We ran WC on barium strontium ruthenium oxide (BaSrRu₂O₆) in #44 and found that its net moment is 0.3 μB per atom.
When V2Te3 in R-3 (on the lattice of Cr2Te3) is calculated with PBE, the net moment is 0.8 μB per atom.
We ran PBE on an isolated sheet of tantalum titanium sulfide (TaTiS₄) and found that its net moment is 0.1 μB per atom.
When CoGa₂O₄ (cobalt gallate) in #227 (uniaxial [110] strain of +2%) is calculated with revPBE, the net moment is 0.0 μB per atom.
When iron cobalt nickel boride (FeCo₂NiB₄) in #6 is calculated with r2SCAN, the net moment is 0.1 μB per atom.
We ran HSE06 on VO2 in P42/mnm (on the lattice of SnO2) and found that its net moment is 0.3 μB per atom.
We ran HSE06 on VMo₃S₇Se in #156 ((0001)-plane biaxial strain: -1%) and found that its net moment is 0.1 μB per atom.
Measurements on unstrained Fe0.5Ni0.5 (alloy, Fm-3m) find a saturation moment per atom of 1.65 μB (magnetisation). When L10 FeNi in #123 (biaxially strained by +3% in the (100) plane, cell otherwise fixed) is calculated with PBE, the net moment is 1.6 μB per atom.
We ran PBE on titanium niobium vanadium nitride (TiNbVN₃) in #44 (+3% strain along [100], no Poisson relaxation) and found that its net moment is 0.1 μB per atom.
We ran revPBE on MnFeCo₆ intermetallic in #123 and found that its net moment is 1.8 μB per atom.
When chromium manganese iron boride (Cr₄MnFeB₄) in #83 (uniaxial [001] strain of +1.5%) is calculated with WC, the net moment is 0.3 μB per atom.
We ran r2SCAN on barium iron aluminum oxide (Ba₂FeAl₂O₆) in #12 and found that its net moment is 0.0 μB per atom.
When Cu₂FeSnSe₄ (CFTSe) in #42 (biaxially strained by -2.4% in the (100) plane, cell otherwise fixed) is calculated with PBEsol, the net moment is 0.0 μB per atom.
When VNb2TaSe8 in Cmmm is calculated with PBEsol, the net moment is 0.1 μB per atom.
We ran LDA+U on lead vanadium manganese oxide (Pb₃VMnO₈) in #160 and found that its net moment is 0.2 μB per atom.
In experiments on unstrained MnSi (cubic B20, P213), the saturation moment per atom is 0.2 μB (single crystal, SQUID magnetometry). When MnSi (manganese monosilicide) in #198 (lattice parameters set to RhSi values) is calculated with HSE06, the net moment is 1.4 μB per atom.
We ran r2SCAN on KMnBi intermetallic in #129 and found that its net moment is 0.0 μB per atom.
When MnRu intermetallic in #221 is calculated with r2SCAN+rVV10, the net moment is 1.6 μB per atom.
When BeMnN2 in P63/mmc is calculated with PBEsol, the net moment is 0.3 μB per atom.
When gadolinium yttrium arsenide (GdYAs₂) in #166 is calculated with PBEsol+U, the net moment is 1.8 μB per atom.
We ran PBE on LiMnO₂ (lithium manganese(III) oxide) in #160 (remark: not the ground state) and found that its net moment is 1.0 μB per atom.
When VMoSSeTe2 in P3m1 (at 1 GPa) is calculated with SCAN, the net moment is 0.1 μB per atom.
When Sr₂PVO₆ in #123 is calculated with PBEsol, the net moment is 0.1 μB per atom.
Experimentally, unstrained SnMnNi2 (Fm-3m) has a saturation moment per atom of 1.02 μB. We ran PBEsol on Heusler SnMnNi₂ ((111)-plane biaxial strain: +1.6%) and found that its net moment is 1.0 μB per atom.